Simulation summary

| Formula | Space group | Case | Functional | Remark | Result | expt. |
|---|---|---|---|---|---|---|
| In3AlP2As2 | No. 156 | under uniaxial strain of -3% in the [1-100] direction | CHGNet 0.3.0 (machine-learned potential) | - | lowest zone-center optical phonon frequency (negative if imaginary) 12.35 cm^-1 | - |
| ZrNiGe half-Heusler | - | (001) plane strained biaxially by +3% | LDA | - | computed minimum direct band gap 0.857 eV | - |
| CaCuNiGa2 | No. 119 | - | SevenNet-l3i5 (machine-learned potential) | without LO-TO splitting | ω_max(Γ) 225 cm^-1 | - |
| Zr3NbGa2N2 | No. 156 | - | PBEsol | - | average volume per atom 15.3 Å³/atom | - |
| V2CP2 | C2/m | - | LDA (VWN) | - | D(E) averaged from about 0.4 eV below to about 0.4 eV above EF 0.466 states/eV per atom | - |
| BaIr | No. 166 | at 4 GPa | r2SCAN | - | average volume per atom 27.4 Å³/atom | - |
| TaCoSi | No. 216 | - | HSE06 | without LO-TO splitting | ω_max(Γ) 348 cm^-1 | - |
| V5W4 | No. 164 | - | PET-MAD-S 1.6 (machine-learned potential) | - | lowest zone-center optical phonon frequency (negative if imaginary) 97.91 cm^-1 | - |
| Mg3Y3CuSi2 | P-62m | - | PET-OMat-S (machine-learned potential) | - | average volume per atom 21.3 Å³/atom | - |
| Cu3Y3SeS5 | No. 157 | - | PBEsol | - | lowest zone-center optical phonon frequency (negative if imaginary) 32.84 cm^-1 | - |
| ZnO | No. 216 | under uniaxial strain of -2.4% in the [001] direction | mBEEF | doubtful: the cell isn't fully relaxed | computed minimum direct band gap 1.250 eV | unstrained ZnO (zinc blende, F-43m): band gap 3.27 eV |
| chi-WCo3 | - | (10-10) plane strained biaxially by +3% | CHGNet 0.3.0 (machine-learned potential) | - | average volume per atom 11.9 Å³/atom | unstrained WCo3 (P63/mmc): volume 11.69 Å³/atom (diffraction) |
| Li3LuAs2 | P-3m1 | - | PET-MAD-S 1.6 (machine-learned potential) | without LO-TO splitting | ω_max(Γ) 448 cm^-1 | - |
| BiVO4 | No. 5 | - | HSE06 | - | computed minimum direct band gap 4.463 eV; median optical transition energy 8.124 eV | - |
| Ba2Rh2Si3Ge3 | No. 5 | under uniaxial strain of -0.75% in the [001] direction | PBEsol | - | lowest zone-center optical phonon frequency (negative if imaginary) 86.35 cm^-1 | - |
| La3NOSe2 | No. 12 | - | SevenNet-0 (machine-learned potential) | - | bulk modulus 40 GPa | - |
| YCd2BiO6 | R3 | - | HISS | - | computed minimum direct band gap 3.734 eV; directionally averaged hole effective mass (harmonic mean) 3.343 mₑ; shear modulus (VRH average) 67.49 GPa; VRH-averaged elastic modulus E 177.6 GPa; elastic modulus C11 277.1 GPa; elastic modulus C12 140.1 GPa | - |
| BaNi2P4 | No. 139 | - | BEEF-vdW | - | D(E) averaged from about 0.2 eV below to about 0.2 eV above EF 0.424 states/eV per atom | - |
| HfTiLi | No. 129 | - | HSE06 | - | bulk modulus 44 GPa | - |
| Sc2SbSe | R3m | - | PBEsol | without LO-TO splitting | ω_max(Γ) 243 cm^-1 | - |
| TaWMoSi6 | No. 42 | - | HSE06 | - | D(E) averaged from about 0.2 eV below to about 0.2 eV above EF 0.230 states/eV per atom | - |
| MnCd3O4 | No. 47 | - | r2SCAN | - | net spin moment 0.00 μ_B/atom | - |
| CuSiPS | No. 160 | - | r2SCAN | - | computed minimum direct band gap 1.181 eV | - |
| ZrRuFeSn | No. 216 | - | LDA | - | lowest zone-center optical phonon frequency (negative if imaginary) 198.2 cm^-1 | - |